## 2H-CuInO2
r2SCAN+D4 results
volume: 13.6 Å³ per atom
expt.: CuInO2 (R-3m): volume = 13.60 Å³/atom (diffraction)

## Ti5NbN6 (space group C2/m), -3% (001) biaxial strain
DFT (PBEsol) results
maximum first-shell Nb–neighbour separation r_max: 2.170 angstrom
out-of-plane strain ε_⊥ for the (001) orientation: 2.027 %

## SbGa2Al3N6 (space group Cm)
MACE-MPA-0 (machine-learned potential) results
remark: doubtful: the cells may differ in a second way, such as a distortion that only some of them made, so their differences needn't come from the stated change
volume: 12.3 Å³ per atom

## MnCoS2 (space group R-3m), -2% strain applied along the [0001] axis
TPSS results
net spin moment: 1.40 Bohr magnetons per atom

## rock-salt NbN
DFT (LDA) results
heat of formation: -1.37 eV/atom
expt.: NbN (phase not stated): formation enthalpy = -59 kcal/mol (298 K)

## AsSbSeTe2, 2D slab, biaxial in-plane strain ε = +3%
hybrid DFT (HSE06) results
CBM depth below vacuum: 4.74 eV

## ordered Ga0.75Al0.25Sb (space group R3m)
WC results
heat of formation: -0.13 eV/atom

## MoP (space group P-6m2)
DFT (LDA) results
a-axis lattice constant: 3.198 angstrom
c-axis lattice parameter: 3.161 angstrom
density: 7.528 g/cm^3
mean nearest-neighbor separation: 2.430 angstrom
shortest bond length from P to its first coordination sphere: 2.430 angstrom
maximum first-shell P–neighbour separation r_max: 2.430 angstrom
expt.: a = 3.23 Å (hP2), density = 7.34 g/cm³

## TiTa2Nb3N6 (space group P3m1), under biaxial strain of +1.6% in the (0001) plane, other dimensions fixed
rev-vdW-DF2 results
electronic density of states near the Fermi level (within about 0.4 eV): 0.319 states/eV per atom

## MgZnCu (space group Imma)
DFT (LDA) results
heat of formation: -0.22 eV/atom

## ordered Sc0.5In0.25Al0.25N (space group Cmmm)
SevenNet-l3i5 (machine-learned potential) results
remark: without LO-TO splitting
highest phonon wavenumber at q = 0 (without LO–TO splitting): 631 cm⁻¹

## LaYV2O8 (space group I-4m2)
DFT (PBE) results
average electron effective mass: 1.16 m0

## TaNb2CP2 (space group Cm)
DFT (r2SCAN) results
electronic density of states near the Fermi level (within about 0.2 eV): 0.599 states/eV per atom

## O3-NaRhO2
HSE06@PBE results
calculated band gap E_g: 3.08 eV
expt.: band gap = 1.8 eV (298 K, UV-vis diffuse reflectance)

## KCrO2 (space group C2/m)
DFT (PBEsol) results
maximum atom-resolved spin moment: 2.340 μB

## Ga7P4As2Sb (space group R3m), +1.5% [0001] uniaxial strain, lateral dimensions fixed
DFT (PBEsol) results
calculated band gap E_g: 0.00 eV

## Zn2SSe (space group P-4m2), +1.5% biaxial strain in the (001) plane, other dimensions held
GLLB-SC results
harmonic mean of the directional hole effective masses: 0.330 m0

## TaSbO5 (space group Pm)
DFT (PBE) results
density: 6.424 g/cm^3
mean nearest-neighbor separation: 1.939 angstrom
a-axis lattice constant: 3.895 angstrom
lattice constant b: 3.865 angstrom
c-axis lattice parameter: 6.829 angstrom
lattice parameter β (conventional cell): 105.8 deg

## PdAg5Sn2 (space group Pmm2)
PET-OMat-S (machine-learned potential) results
remark: without LO-TO splitting
highest phonon wavenumber at q = 0 (without LO–TO splitting): 150 cm⁻¹

## TiO2 (space group P42/nmc)
PET-MAD-S 1.6+D3(BJ) (machine-learned potential) results
remark: doubtful: the cell is unstable against strain in DFT
stiffness matrix element C11: 283.1 GPa
stiffness matrix element C12: 334.2 GPa
stiffness matrix element C13: 68.61 GPa
stiffness matrix element C33: 194.1 GPa
stiffness matrix element C44: -143.3 GPa

## Ba2SrMn3O7 (space group Pmmm)
DFT (r2SCAN) results
maximum atom-resolved spin moment: 3.970 μB

## Ba2LaTaO6 (space group C2/m), under biaxial strain of +2% in the (001) plane, other dimensions fixed
DFT (PBEsol) results
remark: doubtful
average electron effective mass: 0.76 m0

## CsKMgSe2 (space group P-4m2)
DFT (PBEsol) results
bulk modulus: 25 GPa

## GaS, 2D slab
HSE06@PBE results
E_vac − E_VBM: 6.73 eV